First-principles data

VW₃ (space group Immm), -0.8% biaxial strain in the (010) plane
functional: DFT (PBEsol)
cell volume per atom: 14.9 Å³/atom

ZnRhF₆ (space group P3)
functional: DFT (PBEsol)
cell volume per atom: 12.3 Å³/atom

Sc₂InP (space group R3̄m)
functional: MACE-MPA-0 (machine-learned potential)
cell volume per atom: 22.2 Å³/atom

LiCd2GaSe3S (space group P1)
functional: DFT (PBEsol)
cell volume per atom: 24.8 Å³/atom

BS (space group Fmm2)
functional: PET-MAD-S 1.6+D3(BJ) (machine-learned potential)
cell volume per atom: 13.7 Å³/atom

C₄H₁₀F₄PbS₂ (space group P2₁/c)
functional: DFT-LDA
cell volume per atom: 9.7 Å³/atom

CoCuO₄ (space group I4₁md), at 8 GPa
functional: DFT (PBEsol)
cell volume per atom: 8.7 Å³/atom

Ni₃Ag₂PtCu₉ (space group Cm)
functional: DFT (PBEsol)
cell volume per atom: 12.3 Å³/atom

Hf2Zr2Se7Te (space group Cm), at 3 GPa
functional: HSE06+D3(BJ)
cell volume per atom: 22.9 Å³/atom

9R-ZnS (space group R3m)
functional: DFT (PBEsol)
cell volume per atom: 19.2 Å³/atom
measured: ZnS (16-layer polytype, P63mc): volume = 19.78 Å³/atom (diffraction)

pilsenite (Bi₄Te₃)
functional: DFT (PBEsol)
cell volume per atom: 33.7 Å³/atom
measured: volume = 34.22 Å³/atom (diffraction)

LaTaN₂O (space group Fmmm), +0.5% biaxial strain in the (100) plane
functional: HSE06 hybrid DFT
cell volume per atom: 13.1 Å³/atom

AgCu₅Sn₂ (space group Pmm2)
functional: DFT (PBEsol)
cell volume per atom: 14.6 Å³/atom

Zr₂TiWN₄ (space group C2/m), -1% biaxial strain in the (100) plane
functional: r2SCAN meta-GGA
cell volume per atom: 10.8 Å³/atom

ordered SrSi₀.₂₅Ge₀.₇₅ (space group Cm)
functional: r2SCAN meta-GGA
cell volume per atom: 28.5 Å³/atom

Ni₄Rh (space group I4/m)
functional: optPBE-vdW
cell volume per atom: 11.8 Å³/atom

plutonium trihydride (space group P6₃/mmc)
functional: SevenNet-l3i5 (machine-learned potential)
cell volume per atom: 10.0 Å³/atom

LiYO2 (space group P4/nmm)
functional: r2SCAN meta-GGA
cell volume per atom: 12.3 Å³/atom
measured: LiYO2 (P21/c): volume = 12.87 Å³/atom (diffraction)

Fe₅RhPt₂ (space group I4/mmm), +1% biaxial strain in the (001) plane
functional: DFT (PBEsol)
cell volume per atom: 12.8 Å³/atom

Cs3Cu2I (space group P4/mmm)
functional: MACE-MPA-0+D3(BJ) (machine-learned potential)
cell volume per atom: 41.9 Å³/atom

C5RuSe5 (space group C2/c), at 2 GPa
functional: r2SCAN+rVV10
cell volume per atom: 21.9 Å³/atom

NaZn₂AlSe₄ (space group I4̄2m)
functional: r2SCAN meta-GGA
cell volume per atom: 24.5 Å³/atom

LaYFe2CSi2 (space group Cm), -1.2% uniaxial strain along [010]
functional: HSE03
cell volume per atom: 16.2 Å³/atom

ordered In₀.₂₅Al₀.₇₅Te (space group P6₃mc)
functional: rev-vdW-DF2
cell volume per atom: 32.4 Å³/atom

Cd₅Sn₃ (space group P4/mmm)
functional: HSE06 hybrid DFT
remark: doubtful: it relaxed to a cell whose proportions differ from the given one's by over 8%
cell volume per atom: 24.7 Å³/atom

ScCo₂Si₂ (space group I4/mmm)
functional: PET-OMat-S (machine-learned potential)
cell volume per atom: 13.7 Å³/atom

Hf₃ZrPd₄Ge₄ (space group Pm), -0.5% biaxial strain in the (001) plane
functional: r2SCAN meta-GGA
cell volume per atom: 16.8 Å³/atom

La₃Y₂LuO₉ (space group P3m1), -0.75% biaxial strain in the (10-10) plane
functional: r2SCAN meta-GGA
cell volume per atom: 14.8 Å³/atom

ordered HgSe₀.₈Te₀.₂ (space group P3m1), -1% uniaxial strain along [0001]
functional: Stillinger-Weber (force field)
cell volume per atom: 29.1 Å³/atom

Li₃LaAg₄ (space group R3̄m)
functional: r2SCAN meta-GGA
cell volume per atom: 19.6 Å³/atom

LaTiSbO₆ (space group P312)
functional: SevenNet-l3i5 (machine-learned potential)
cell volume per atom: 13.9 Å³/atom

Rh₇Sn₃ (space group C2/m), +3% uniaxial strain along [010]
functional: MACE-MPA-0 (machine-learned potential)
cell volume per atom: 15.9 Å³/atom